[r2SCAN with HSE06 band edges] Mg4TiN4 (P-1, no. 2), niobium-for-titanium substitution (Nb_Ti), at the allowed chemical potentials that minimize its formation energy (remark: further charges may be stable): defect formation energy at the valence band maximum (q = +1) = -2.00 eV, defect formation energy at the valence band maximum (q = 0) = 0.74 eV
[r2SCAN + spin-orbit coupling] SrCaZnBi2 (Cmc21, no. 36) (remark: The undoped crystal's own electrons and holes change the coefficient by 10 μV/K or more up to 10¹⁹ per cm³ at 300 K, up to 10²⁰ at 600 K and up to 10²⁰ at 900 K, and the second set's often at heavier doping and lower temperature too. Those values, of which some even have their sign reversed, hang on the overlap, and on giving electrons and holes the same relaxation time. r2SCAN can close a real gap. HSE06 gives these bands no gap): Seebeck coefficient S (undoped, DOS scattering, 600 K) = -6 uV/K
[r2SCAN + spin-orbit coupling] YAgO2 (P63/mmc, no. 194), electron transport: Seebeck coefficient (1e+21 cm⁻³ doping, 300 K) = -27 uV/K
[DFT-r2SCAN] silicon(IV) oxide (P3221, no. 154), vacancy-mediated fluorine diffusion on the oxygen sublattice, α-quartz, +1 charge state (remark: With closed shells: r2SCAN's barrier changed by +0.31 eV from the smaller supercell to the larger, so it may not be converged in the cell's size; With closed shells: The r2SCAN search in 72 sites also met a path whose top is at only about 4.1 eV; only the highest hops were relaxed with spin polarisation): migration energy along at least the [1 1 0] direction = 4.58 eV, highest transition-state energy among solute hops = 4.18 eV
[HSE06 + spin-orbit coupling] junction between InxAl1−xN (x = 0.3125) and InxGa1−xN (x = 0.0625), pseudomorphic on GaN(10−10) (remark: the electron barrier from the first layer into the second missed its lab check): barrier height for electrons going from the first layer to the second layer = 0.020 eV
[DFT-r2SCAN] MoAuAl2 (P4/mmm, no. 123), 197Au nuclear gamma resonance (NGR) spectrum: Au quadrupole splitting = 3.96 mm/s, principal EFG component Vzz at the Au site = 37.4 ×10²¹ V/m², Au-site field-gradient asymmetry parameter = 0.00
[r2SCAN + spin-orbit coupling] hexagonal GeSb4Te7 (P-3m1), electrons (remark: The undoped crystal's own electrons and holes change the coefficient by 10 μV/K or more up to 10¹⁸ per cm³ at 300 K, up to 10¹⁹ at 600 K and up to 10²⁰ at 900 K, and the second set's often at heavier doping and lower temperature too. Those values, of which some even have their sign reversed, hang on the gap, and on giving electrons and holes the same relaxation time. r2SCAN usually makes a gap too narrow. HSE06 gives these bands a gap of 0.10 eV): Seebeck coefficient (1e+18 cm⁻³ doping, 600 K) = 47 uV/K, Seebeck coefficient (1e+19 cm⁻³ doping, 600 K) = -79 uV/K, Seebeck coefficient (1e+20 cm⁻³ doping, 600 K) = -126 uV/K
[DFT-r2SCAN] KHTeOF4 (P21): u_rms(F) along a at 298 K = 0.183 Å, RMS atomic displacement (F, b axis, 298 K) = 0.212 Å, u_rms,∥c(F, 298 K) = 0.189 Å
[HSE06 + spin-orbit coupling] Sr3GaP3 (Cmce, no. 64): intrinsic carrier conc. (T = 600 K) = 9.1e+13 cm^-3
[DFT-HSE06] CsNaBiF6 (P-31c): calculated band-gap energy = 1.54 eV
[G0W0 and the Wannier-Mott model, for the lowest exciton, which may be dark or indirect] kesterite CZGeSe, based on the r2SCAN crystal structure (remark: with the binding by the Wannier–Mott model): calculated opt. band gap = 0.91 eV; vs measured: band gap = 1.38 eV (powder, diffuse reflectance)
[r2SCAN with HSE06 band edges] LiNbO3-type zinc metatitanate (R3c, no. 161), nitrogen-for-oxygen substitution (N_O), at the allowed chemical potentials that minimize its formation energy: defect formation energy at the valence band maximum (q = +2) = -0.24 eV